Calculated properties

Compound	Space group	Functional	Result	observed
Li4PaNp3S8	R-3m	r2SCAN meta-GGA	site moments (Pa) 1.06 μB; site moments (Np) 3.67 μB	-
ZnPd(NH3)4(C2O4)2·4H2O	#23	r2SCAN+rVV10	hole mass (along a) 4.9 m_e	-
Mg4ZnGa	#166	r2SCAN meta-GGA	interband ε2 (3 eV) 11; interband ε2 (5 eV) 2.4	-
SrNiAs2	#63	r2SCAN meta-GGA	states at the Fermi level 0.33 per eV per atom	-
CsCoRuF6	P-1	r2SCAN+U	electrons per atom (filled shells, F 2p) 5.7; band centre from the valence band top (filled shells, F 2p) -5.66 eV	-
C12H14Cl4N4O2Pt	#2	r2SCAN+rVV10	volume 10.8 Å³ per atom	volume = 11.25 Å³/atom (173 K, diffraction)
Rb2AgNp3S8	#1	r2SCAN+rVV10	mean Bader basin volume (Rb) 28.7 Å³; mean Bader basin volume (Ag) 19.9 Å³; mean Bader basin volume (Np) 18.8 Å³; mean Bader basin volume (S) 32.1 Å³	-
Cs2K3TlCl6	C2/m	r2SCAN shifted to the HSE06 gap with spin–orbit coupling	onset of direct absorption at 1 per μm 4.94 eV; calculated onset above band gap 0.02 eV; onset of direct absorption at 10 per μm 5.03 eV; direct absorption at 589 nm 0.00 per μm; efficiency of an ideal solar cell 0.5 μm thick by direct absorption 0.0 %	-